DFT results

Q: What does DFT (PBEsol) give for Co$_5$Ru (Amm2, no. 38) (+3% (100) biaxial strain)?
A: The length of lattice vector a is 3.920 angstrom, the lattice parameter b is 2.584 angstrom, the unit cell dimension c is 13.35 angstrom, the density ρ is 9.721 g/cm^3, the mean nearest-neighbor separation is 2.452 angstrom and the shortest Co–neighbor distance in the first coordination shell is 2.440 angstrom.

Q: What does DFT (LDA) give for FeGe$_2$Mn (P6/mmm, no. 191)?
A: The length of lattice vector a is 4.896 angstrom, the unit cell dimension c is 7.877 angstrom, the density ρ is 7.800 g/cm^3, the mean nearest-neighbor separation is 2.426 angstrom, the shortest Ge–neighbor distance in the first coordination shell is 2.419 angstrom and the distance from Ge to its farthest first-shell neighbor is 2.448 angstrom.

Q: What does PBE+D3(BJ) give for Br$_2$LuO$_2$Sc (P4mm, no. 99) (-3.6% (001) biaxial strain)?
A: The length of lattice vector a is 3.537 angstrom, the unit cell dimension c is 8.526 angstrom, the density ρ is 6.411 g/cm^3, the mean nearest-neighbor separation is 2.388 angstrom, the shortest Sc–neighbor distance in the first coordination shell is 2.062 angstrom and the distance from Sc to its farthest first-shell neighbor is 2.062 angstrom.

Q: What does DFT (LDA) give for SnSi7 (P21/m) (+1.6% uniaxial strain along [001])?
A: The length of lattice vector a is 6.788 angstrom, the lattice parameter b is 3.853 angstrom, the unit cell dimension c is 13.28 angstrom, the density ρ is 3.067 g/cm^3, the mean nearest-neighbor separation is 2.374 angstrom and the shortest Sn–neighbor distance in the first coordination shell is 2.497 angstrom.

Q: What does DFT (PBE) give for As$_2$BaCoCu (I-4m2, no. 119) (-3% (001) biaxial strain)?
A: The length of lattice vector a is 4.009 angstrom, the unit cell dimension c is 12.73 angstrom, the density ρ is 6.650 g/cm^3, the mean nearest-neighbor separation is 2.590 angstrom, the shortest Cu–neighbor distance in the first coordination shell is 2.386 angstrom and the distance from Cu to its farthest first-shell neighbor is 2.386 angstrom.

Task: estimate the DFT (PBE) result for Al$_2$NbO$_8$Ta (Cm, no. 8) (+1.2% (010) biaxial strain).
Answer: length of lattice vector a 12.41 angstrom, lattice parameter b 3.775 angstrom, unit cell dimension c 6.604 angstrom, density ρ 5.136 g/cm^3, mean nearest-neighbor separation 1.881 angstrom and shortest O–neighbor distance in the first coordination shell 1.792 angstrom

Task: estimate the DFT (r2SCAN) result for B27 titanium monosilicide ([010] axis strained uniaxially by -0.8%).
Answer: length of lattice vector a 6.534 angstrom, lattice parameter b 3.604 angstrom, unit cell dimension c 4.997 angstrom, density ρ 4.287 g/cm^3, mean nearest-neighbor separation 2.472 angstrom and shortest Si–neighbor distance in the first coordination shell 2.382 angstrom
Experimentally, TiSi (Pnma) has a = 6.55, b = 3.64, c = 4.99 Å (published cell of synthetic TiSi, on the paper's own axes). Experimentally, unstrained TiSi (orthorhombic, Pnma) has a density of 4.34 g/cm³ (printed as specific gravity).

Q: What does r2SCAN+rVV10 give for W2Re2SeTe7 (P3m1)?
A: The length of lattice vector a is 3.572 angstrom, the unit cell dimension c is 27.43 angstrom, the density ρ is 9.384 g/cm^3 and the mean nearest-neighbor separation is 2.676 angstrom.

Task: estimate the DFT (PBE) result for MgO$_6$Zn$_5$ (Cm, no. 8) (-1.6% (001) biaxial strain).
Answer: length of lattice vector a 11.80 angstrom, lattice parameter b 3.241 angstrom, unit cell dimension c 7.885 angstrom, density ρ 5.079 g/cm^3, mean nearest-neighbor separation 1.988 angstrom and shortest O–neighbor distance in the first coordination shell 1.968 angstrom

Task: estimate the PBE+D3(BJ) result for copper(I) tetrachloroaluminate (CuAlCl$_4$) (P2/m, no. 10) ([100] axis strained uniaxially by -2.4%).
Answer: length of lattice vector a 5.613 angstrom, lattice parameter b 3.467 angstrom, unit cell dimension c 6.241 angstrom, density ρ 3.178 g/cm^3, mean nearest-neighbor separation 2.347 angstrom and shortest Cu–neighbor distance in the first coordination shell 2.462 angstrom

Q: What does DFT (PBEsol) give for In₂GaAlO₆ (P6̄m2)?
A: The length of lattice vector a is 3.293 angstrom, the unit cell dimension c is 11.98 angstrom, the density ρ is 6.230 g/cm^3, the mean nearest-neighbor separation is 1.964 angstrom, the shortest Ga–neighbor distance in the first coordination shell is 1.901 angstrom and the distance from Ga to its farthest first-shell neighbor is 1.973 angstrom.

Q: What does DFT (LDA) give for cubic perovskite lead metagermanate?
A: The length of lattice vector a is 3.808 angstrom, the density ρ is 9.858 g/cm^3 and the mean nearest-neighbor separation is 2.062 angstrom.
Experimentally, PbGeO3 (phase not stated) has a density of 6.54 g/cm³ (single crystal).

Q: What does DFT (PBE) give for magnesium tin nitride (MgSnN$_2$) (P3m1, no. 156) (+1.6% (11-20) biaxial strain)?
A: The length of lattice vector a is 3.485 angstrom, the unit cell dimension c is 5.686 angstrom, the density ρ is 4.812 g/cm^3, the mean nearest-neighbor separation is 2.074 angstrom, the shortest N–neighbor distance in the first coordination shell is 2.020 angstrom and the distance from N to its farthest first-shell neighbor is 2.200 angstrom.

Task: estimate the DFT (PBE) result for InKTe$_2$ (I4/mcm, no. 140) (+1.5% (110) biaxial strain).
Answer: length of lattice vector a 8.855 angstrom, unit cell dimension c 7.560 angstrom, density ρ 4.585 g/cm^3, mean nearest-neighbor separation 3.091 angstrom, shortest K–neighbor distance in the first coordination shell 3.763 angstrom and distance from K to its farthest first-shell neighbor 3.806 angstrom
As measured, unstrained InKTe2 (I4/mcm) has a = 8.598, c = 7.312 Å (296 K, diffraction).

Task: estimate the DFT (PBE) result for chromatite (calcium chromate) (-1.5% (001) biaxial strain).
Answer: length of lattice vector a 7.227 angstrom, unit cell dimension c 6.368 angstrom, density ρ 3.116 g/cm^3, mean nearest-neighbor separation 1.775 angstrom, shortest Cr–neighbor distance in the first coordination shell 1.655 angstrom and distance from Cr to its farthest first-shell neighbor 1.655 angstrom
In the lab, unstrained CaCrO4 (I41/amd) shows a density of 3.22 g/cm³ (293 K). In the lab, unstrained CaCrO4 (chromatite, I41/amd) shows a = 7.242, c = 6.29 Å.

Task: estimate the DFT (PBEsol) result for FNbP (Cmmm, no. 65).
Answer: length of lattice vector a 7.687 angstrom, lattice parameter b 9.213 angstrom, unit cell dimension c 2.699 angstrom, density ρ 4.965 g/cm^3, mean nearest-neighbor separation 2.271 angstrom and shortest Nb–neighbor distance in the first coordination shell 2.156 angstrom

Q: What does DFT (PBE) give for tetragonal perovskite PTO (-3.6% (110) biaxial strain)?
A: The length of lattice vector a is 3.803 angstrom, the unit cell dimension c is 4.580 angstrom, the density ρ is 7.609 g/cm^3, the mean nearest-neighbor separation is 1.987 angstrom, the shortest Ti–neighbor distance in the first coordination shell is 1.757 angstrom and the distance from Ti to its farthest first-shell neighbor is 1.757 angstrom.
As measured, unstrained PbTiO3 (macedonite, tetragonal perovskite, P4mm) has a density of 7.82 g/cm³. As measured, unstrained PbTiO3 (tetragonal perovskite, P4mm) has a = 3.9, c = 4.142 Å (298 K, X-ray powder diffraction).

Task: estimate the DFT (PBEsol) result for NiSi$_2$Ti (P4/mmm, no. 123) ([001] axis strained uniaxially by +1.6%).
Answer: length of lattice vector a 3.759 angstrom, unit cell dimension c 3.557 angstrom, density ρ 5.378 g/cm^3, mean nearest-neighbor separation 2.587 angstrom, shortest Ni–neighbor distance in the first coordination shell 2.587 angstrom and distance from Ni to its farthest first-shell neighbor 2.658 angstrom

Q: What does PBE+D3(BJ) give for S$_2$Se$_2$SnZr (P3m1, no. 156) ([1-100] axis strained uniaxially by -1%)?
A: The length of lattice vector a is 3.693 angstrom, the unit cell dimension c is 11.83 angstrom, the density ρ is 5.103 g/cm^3, the mean nearest-neighbor separation is 2.609 angstrom, the shortest Sn–neighbor distance in the first coordination shell is 2.589 angstrom and the distance from Sn to its farthest first-shell neighbor is 2.692 angstrom.

Task: estimate the DFT (PBE) result for SrIBr (P4/nmm) (at 1.5 GPa).
Answer: length of lattice vector a 5.408 angstrom, unit cell dimension c 7.605 angstrom, density ρ 4.396 g/cm^3, mean nearest-neighbor separation 3.280 angstrom, shortest I–neighbor distance in the first coordination shell 3.391 angstrom and distance from I to its farthest first-shell neighbor 3.824 angstrom

Q: What does DFT (PBEsol) give for rock-salt scandium mononitride?
A: The length of lattice vector a is 4.473 angstrom, the density ρ is 4.377 g/cm^3, the mean nearest-neighbor separation is 2.236 angstrom and the shortest interatomic distance involving Sc is 2.236 angstrom.
When it is measured, a = 4.509 Å (diffraction) and the density is 4.21 g/cm³ (B1).

Q: What does PBE+U give for LiNaNi$_2$O$_3$ (P2$_1$2$_1$2$_1$, no. 19)?
A: The length of lattice vector a is 6.075 angstrom, the lattice parameter b is 6.115 angstrom and the unit cell dimension c is 8.700 angstrom.

Q: What does DFT (PBE) give for CrKSe$_2$ (R-3m, no. 166) (+1% (0001) biaxial strain)?
A: The length of lattice vector a is 3.898 angstrom, the unit cell dimension c is 22.09 angstrom, the density ρ is 4.267 g/cm^3, the mean nearest-neighbor separation is 2.770 angstrom, the shortest Se–neighbor distance in the first coordination shell is 2.601 angstrom and the distance from Se to its farthest first-shell neighbor is 2.601 angstrom.
Experiment gives unstrained CrKSe2 (R-3m) a = 3.798 Å.

Q: What does DFT (PBE) give for beta-zinc diphosphate (C2/m, no. 12)?
A: The length of lattice vector a is 6.675 angstrom, the lattice parameter b is 8.390 angstrom, the unit cell dimension c is 4.568 angstrom, the density ρ is 4.100 g/cm^3, the mean nearest-neighbor separation is 1.633 angstrom and the ∠(a, c) of the conventional cell is 105.2 deg.
As measured, Zn2P2O7 (α, C2/c) has a density of 4.13 g/cm³ (single crystal, X-ray density, X-ray diffraction).

Q: What does DFT (PBEsol) give for cobalt digermanide (CoGe$_2$) (Cmce, no. 64)?
A: The length of lattice vector a is 10.78 angstrom, the lattice parameter b is 5.596 angstrom, the unit cell dimension c is 5.598 angstrom, the density ρ is 8.031 g/cm^3 and the mean nearest-neighbor separation is 2.444 angstrom.
In the lab, CoGe2 (face-centered orthorhombic) shows a density of 7.5 g/cm³.

Q: What does DFT (PBEsol) give for vanadium dioxide(R) (+1% (001) biaxial strain)?
A: The length of lattice vector a is 4.585 angstrom, the unit cell dimension c is 2.787 angstrom, the density ρ is 4.701 g/cm^3, the mean nearest-neighbor separation is 1.908 angstrom, the shortest O–neighbor distance in the first coordination shell is 1.908 angstrom and the distance from O to its farthest first-shell neighbor is 1.939 angstrom.
Experiment gives unstrained VO2 (C4 (rutile type), P42/mnm) a density of 4.65 g/cm³. Experiment gives unstrained VO2 (rutile, P42/mnm) a = 4.54 Å (X-ray diffraction).

Q: What does DFT (PBEsol) give for CuZr (Cm, no. 8) (+2% (010) biaxial strain)?
A: The length of lattice vector a is 6.527 angstrom, the lattice parameter b is 7.990 angstrom, the density ρ is 7.466 g/cm^3, the mean nearest-neighbor separation is 2.610 angstrom and the strain perpendicular to the (010) plane is -2.076 %.
Experiment gives unstrained CuZr (amorphous) a density of 7.404 g/cm³.

Q: What does DFT (PBEsol) give for HfSb$_2$SrTe$_2$ (P4mm, no. 99)?
A: The length of lattice vector a is 4.225 angstrom, the unit cell dimension c is 9.279 angstrom, the density ρ is 7.668 g/cm^3 and the mean nearest-neighbor separation is 3.044 angstrom.

Task: estimate the DFT (PBEsol) result for In$_3$N$_4$Sc (Cm, no. 8).
Answer: length of lattice vector a 12.80 angstrom, lattice parameter b 3.532 angstrom, unit cell dimension c 6.100 angstrom, density ρ 6.098 g/cm^3, mean nearest-neighbor separation 2.126 angstrom and ∠(a, c) of the conventional cell 118.4 deg

Q: What does DFT (PBE) give for AlIn$_4$P$_5$ (Imm2, no. 44) (6 GPa)?
A: The length of lattice vector a is 4.035 angstrom, the lattice parameter b is 20.19 angstrom, the unit cell dimension c is 5.698 angstrom, the density ρ is 4.588 g/cm^3, the mean nearest-neighbor separation is 2.434 angstrom and the shortest P–neighbor distance in the first coordination shell is 2.329 angstrom.

Q: What does DFT (PBE) give for GeSi$_2$Sn (P3m1, no. 156)?
A: The length of lattice vector a is 4.112 angstrom, the unit cell dimension c is 6.790 angstrom, the density ρ is 4.133 g/cm^3, the mean nearest-neighbor separation is 2.452 angstrom, the shortest Si–neighbor distance in the first coordination shell is 2.375 angstrom and the distance from Si to its farthest first-shell neighbor is 2.565 angstrom.

Q: What does DFT (PBE) give for C$_2$Ge$_2$PbSi$_3$ (Pm, no. 6) ([001] axis strained uniaxially by +2%)?
A: The length of lattice vector a is 6.220 angstrom, the lattice parameter b is 3.204 angstrom, the unit cell dimension c is 14.52 angstrom, the density ρ is 5.396 g/cm^3, the mean nearest-neighbor separation is 2.139 angstrom and the shortest Si–neighbor distance in the first coordination shell is 1.847 angstrom.